According to MACE-MPA-0 (machine-learned potential), Cs₄Cd₂SeS₃ in Cm has a formation energy per atom of -1.0 eV per atom. According to r²SCAN-L, strontium hafnium oxide (SrHfO₃) in Cmcm (+3% biaxial strain in the (001) plane) has a theoretical VBM–CBM gap of 3.2 eV. In experiments on unstrained SrHfO3 (cubic perovskite, Pm-3m), the band gap is 6.1 eV. At the GFN1-xTB (tight binding) level, B₄PAs₂Sb in Pmm2 (+1% biaxial strain in the (100) plane) shows a theoretical VBM–CBM gap of 1.1 eV. At the PBEsol level, In2S3 in Imm2 (+1% uniaxial strain along [100]) (remark: without LO-TO splitting) shows a maximum zone-center phonon frequency (no LO-TO splitting) of 348 cm^-1. In experiments on unstrained In2S3 (tetragonal defect spinel, I41/amd), the highest zone-centre phonon is 367 cm⁻¹ (Raman scattering). According to PET-MAD-S 1.6 (machine-learned potential), ScAlCO in P6₃mc (+1.6% uniaxial strain along [1-100], other dimensions held) has a strain energy per atom of 3.069 meV per atom and a σ (uniaxial, tension positive) of 5.144 GPa. According to rVV10, ordered In₀.₅Ga₀.₅At₃ in C2 has a highest Γ-point phonon frequency of the simulation cell of 142.4 cm^-1 and a formation energy referenced to the C2/m phases of InAt₃ and GaAt₃ of 3.251 meV per atom. At the WC level, VGeP in P4/nmm shows an electronic density of states near the Fermi level (within about 0.2 eV) of 0.313 states/eV per atom. According to WC, Ti2InGa in P4/mmm has a formation energy per atom of -0.4 eV per atom. According to GFN1-xTB (tight binding), Ge₃C in Imm2 has a volume per atom of 18 Å3/atom. According to PET-OMAD-S (machine-learned potential), CaYIr₂Rh₂ in Imm2 has a S-wave velocity of the polycrystalline material of 2.474 km s⁻¹ and a Debye temperature from elastic wave velocities of 318.8 K. At the rMS-RPBEl level, Au2Al2SeTe3 in P3m1 shows a theoretical VBM–CBM gap of 0.0 eV. According to r2SCAN, germanium oxide (GeO₂) in Pna2₁ (remark: doubtful) has a κl,avg (300 K) of 7.481 W/m·K and an average lattice thermal conductivity of the isotopically pure crystal at 300 K of 7.550 W/m·K. Experiment gives GeO2 (P42/mnm) a thermal conductivity of 52.9 W/(m K) (film, 1100 nm, along c, 300 K, time-domain thermoreflectance). According to BEEF-vdW, Li₂MgZnSb₂ in P4̄m2 (remark: without LO-TO splitting) has a maximum zone-center phonon frequency (no LO-TO splitting) of 282 cm^-1. According to HSE06, ScCu₂Si₂ in Fmmm has a volume per atom of 15 Å3/atom. At the r2SCAN level, Zr₂AlN₃ in Immm shows a lowest optical phonon frequency at Γ (imaginary shown as negative) of 89.03 cm^-1. At the r2SCAN level, Pb₃HfTi₂O₉ in P4mm shows an electron effective mass m* of 0.90 m_e. At the r²SCAN+rVV10 level, PdNb2Te6 in C2/m shows a volume per atom of 27 Å3/atom. According to MACE-MPA-0 (machine-learned potential), GaAl₃P₃As in Pm has a formation energy per atom of -0.5 eV per atom. According to WC, MnMoF₆ in R3̄ has an electronic density of states near the Fermi level (within about 0.2 eV) of 0.789 states/eV per atom, a spin polarization around the Fermi energy of 100 % and a largest atomic spin magnetic moment of 4.330 μ_B. At the PBEsol level, CsBaP in P4/nmm shows a lowest optical phonon frequency at Γ (imaginary shown as negative) of 35.51 cm^-1. At the PBEsol level, V₂Ir₃ in Immm (at 12 GPa) shows a lowest optical phonon frequency at Γ (imaginary shown as negative) of 93.96 cm^-1. At the PBEsol level, ordered In₀.₂₅Al₀.₇₅N in Pm shows a bulk modulus B0 of 182 GPa. According to r2SCAN, BaAg₂Al in R3̄m has a mass per unit volume of 5.865 g/cc, an average nearest-neighbor distance of 2.876 Å, a lattice parameter along the a axis of 4.629 Å, a c of 17.40 Å and an average nearest-neighbor distance at the 6-coordinate Ag site of 2.772 Å. At the PBEsol+D3 level, BaMgS2 in Pnma (remark: doubtful: it includes the strain energy of another functional's geometry) shows a formation energy per atom of -1.9 eV per atom.